Simulation summary

crystal  space group  case  theory  remark  result  experiment
+1.4%-strained Si(111) with a mixed 2:1 Sb/H termination  -  -  PBEsol  counted from the hydrogen-terminated face  added surface stress -1.21 N/m  -
TbAl3 (terbium trialuminide)  #166  -  r2SCAN  -  volume 19.2 Å³/atom  -
negatively charged NV center in diamond with two cap germanium atoms, a strain of (+1, +1, 0)% and 0.57% carbon-13 abundance  -  -  r²SCAN with core polarisation  -  contact coupling a of ¹³C at C1 150 MHz  -
NaAs4O6Br  P6/mmm  -  HSE06  -  calculated band gap 4.26 eV  -
GeH2(NMe2)2, 100 °C  -  -  PySCF (B3LYP, small basis)  -  saddle energy on oxide 0.20 eV; reaction energy on oxide -0.50 eV; log10 of the selectivity for oxide 9.24; log10 of the slower surface's coated share -8.75  -
CHA-type silicon(IV) oxide  -  -  r2SCAN  -  calculated least direct gap 6.58 eV  SiO2 (P42/mnm): optical gap 8.75 eV (single crystal, 290 K, optical absorption threshold)
KZnSb  #194  (0001) face  r²SCAN+rVV10  -  ionization energy 1.49 eV  -
AlOCl (aluminum chloride oxide)  #59  -  r²SCAN+rVV10  -  density 2.95 g/cm³; energy above competing phases 5 meV/atom; cohesive energy 5.33 eV/atom  density 2.6 g/cm³ (powder, X-ray density, X-ray diffraction)
Ir–Rh–Ir(111) under −0.3% strain at 180 °C  -  -  VASP (RPBE)  -  d-band centre -2.01 eV; lowest exchange energy with the second layer 0.00 eV; CO adsorption energy -1.65 eV; M-CO stretch of atop CO 524 cm⁻¹; C-O stretch of atop CO 2057 cm⁻¹  -
3C polytype of SiC containing 10^16.2 Al dopant atoms/cm³ after 1400 °C growth in a 10^−4 bar hydrogen ambient with anion share 0.9 followed by annealing at 1250 °C  -  -  VASP (PBEsol)  hydrogen from H2 or its compound with the anion, whichever gives it the lower chemical potential  log10 of the holes per cm³ 16.20; acceptor level 0.0839 eV; log10 of the solubility per cm³ 19.73; supersaturation -1.28 eV  -
Ge in Si(001) at −2% strain under Te at Δμ = −0.56 eV  -  -  r2SCAN  -  surface energy 0.749 J/m²; clearing potential -1.19 eV; distance to a phase boundary 0.63 eV; segregation energy -0.00833 eV  -
ZnTe, doped with 10^17.5 cm⁻³ P, grown at 500 °C with anion share 0 and 10^−1 bar of hydrogen, annealed at 450 °C  -  -  VASP (PBEsol)  -  log10 of the holes per cm³ 17.42; supersaturation -0.685 eV  -
GaAs (Mg doping 10^16.5/cm³, O doping 10^15/cm³, growth temp. 800°C, anion share 0.05)  -  -  Ours   (r²SCAN)  -  log10 of the holes per cm³ 17.16; log10 of the compensating charge per cm³ 14.09; supersaturation 0.904 eV  -
Er4Ni2CdSn  #140  H at an interstitial site  r2SCAN  4f moments left out  binding energy of one added H atom 0.84 eV; volume that one added H atom takes up 0.5 Å³; change of the cell's net moment with one H atom added 0.42 μB  -
Ti2GaN  #194  (20-21) face  r2SCAN  -  surface energy 2.21 J/m2  -
scheelite-type SrZnF4  -  -  a hybrid's calculation of manganese's light (HSE06 ΔSCF on r²SCAN+U's structure, scaled to measurement)  -  energy of Mn²⁺'s emission 2.22 eV  -